{"compound": "Rh2 Ti1 Y1", "space_group": "P4/mmm", "method": "PET-OMat-S (machine-learned potential)", "B0 [GPa]": 134}
{"compound": "Au2In2TeSe3", "space_group": "P1", "method": "PBEsol", "B0 [GPa]": 23}
{"compound": "Ge2 Se1 Sn1 Te2", "space_group": "P3m1", "method": "rVV10", "B0 [GPa]": 34}
{"compound": "Al1 Ta8", "space_group": "I4/mmm", "method": "EAM (force field)", "B0 [GPa]": 166}
{"compound": "Al1 As1 O4", "space_group": "Cmmm", "method": "PBEsol", "B0 [GPa]": 221, "measured": "Al1 As1 O4 (low-quartz type, P3121): bulk modulus 36 GPa (single crystal, single-crystal X-ray diffraction in diamond-anvil cell)"}
{"compound": "Ca1 P1 Pt1", "space_group": "P6_3/mmc", "method": "PBEsol", "B0 [GPa]": 101}
{"compound": "RbCu3Se2", "space_group": "P-3m1", "method": "PBEsol", "B0 [GPa]": 19}
{"compound": "Zr2Pt2PbSi", "space_group": "R3m", "method": "PBEsol", "B0 [GPa]": 149}